Computed values

We ran DFT-r2SCAN on monoclinic Ta₂Nb₃N₅ in C2, #5 and found that its calculated highest occupied to lowest unoccupied eigenvalue gap is 0.000 eV.

When zinc-blende boron phosphide is calculated with B3LYP, the calculated maximum bandgap in the neighbourhood of the Fermi energy is 2.693 eV and the calculated highest occupied to lowest unoccupied eigenvalue gap is 2.693 eV. Experiment gives BP (F-43m) a band gap of 2.1 eV.